At the PET-OMAD-S (machine-learned potential) level, orthorhombic SrSn<sub>4</sub>S<sub>5</sub> (Immm) shows a cell volume per atom of 24 Å³/atom.
At the PBEsol level, rhombohedral In<sub>3</sub>Al<sub>2</sub>As<sub>3</sub>Sb<sub>2</sub> (R3m) shows a cell volume per atom of 29 Å³/atom.
At the r²SCAN level, tetragonal aluminum antimonide (AlSb) (P4<sub>2</sub>/mnm) shows a cell volume per atom of 31 Å³/atom. In experiments on AlSb (F-43m), the volume is 28.86 Å³/atom (diffraction).
According to SOGGA11, NbMo4Pt2Cu (P-4m2) has a cell volume per atom of 15 Å³/atom.
According to MACE-MPA-0+D3(BJ) (machine-learned potential), hexagonal CsScS<sub>2</sub> (P6<sub>3</sub>/mmc) has a cell volume per atom of 25 Å³/atom.
At the LAK level, lanthanum ruthenium rhodium phosphide (LaRuRhP2) (I-4m2, No. 119) shows a cell volume per atom of 19 Å³/atom.
According to PBEsol, YAlO3 (R-3c) has a cell volume per atom of 10 Å³/atom. In experiments on YAlO3 (P63/mmc), the volume is 12.34 Å³/atom (diffraction).
According to MACE-MPA-0 (machine-learned potential), SrInGaSe4 (I222) has a cell volume per atom of 29 Å³/atom.
At the r²SCAN level, tetragonal ScCo<sub>2</sub>Si<sub>2</sub> (I4/mmm) shows a cell volume per atom of 13 Å³/atom.
At the OFR2 level, monoclinic Ag<sub>2</sub>CdSnS<sub>4</sub> (Pm) shows a cell volume per atom of 24 Å³/atom.
At the HISS level, CoAl4 (R-3m) (remark: doubtful: the run may have ended in a false, metastable or unconverged electronic or spin state) shows a cell volume per atom of 15 Å³/atom.
At the LDA level, Pb5GeSn4 (I-4m2) (at 4 GPa) shows a cell volume per atom of 31 Å³/atom.
At the HISS level, monoclinic ZnCdSn<sub>2</sub>P<sub>2</sub>As<sub>2</sub> (C2) shows a cell volume per atom of 25 Å³/atom.
At the PBEsol level, tetragonal HfNb<sub>2</sub>VC<sub>4</sub> (I4/mmm) shows a cell volume per atom of 11 Å³/atom.
According to LAK, MgZnO2 (R3m) (at 10 GPa) has a cell volume per atom of 11 Å³/atom.
At the PBEsol level, tetragonal ordered InP<sub>0.75</sub>Sb<sub>0.25</sub> (I-42m) shows a cell volume per atom of 27 Å³/atom.
At the r²SCAN level, tetragonal ordered GaAs<sub>0.2</sub>Sb<sub>0.8</sub> (I-4m2) shows a cell volume per atom of 28 Å³/atom.
At the PBEsol level, Hf2VSi2Ge (Cmmm) shows a cell volume per atom of 16 Å³/atom.
At the PBEsol level, NiTe (Cmcm) shows a cell volume per atom of 19 Å³/atom. Experiment gives NiTe (P63/mmc) a volume of 18.15 Å³/atom (diffraction).
According to AM05, rhombohedral SrAg<sub>2</sub>Zn (R3m) has a cell volume per atom of 24 Å³/atom.
At the WC level, tetragonal AuCu<sub>2</sub>Zn (I-4m2) shows a cell volume per atom of 13 Å³/atom.
According to PET-MAD-S 1.6 (machine-learned potential), 4H-silicon carbide ((10-10)-plane biaxial strain: -1%) has a cell volume per atom of 10 Å³/atom. Experimentally, unstrained SiC (R3m) has a volume of 10.33 Å³/atom (diffraction).
At the PBEsol level, monoclinic La<sub>4</sub>Ga<sub>2</sub>Si<sub>5</sub>Ge (C2) shows a cell volume per atom of 22 Å³/atom.
According to optPBE-vdW, tetragonal Rh<sub>4</sub>Zn<sub>3</sub>Al (I4/mmm) has a cell volume per atom of 14 Å³/atom.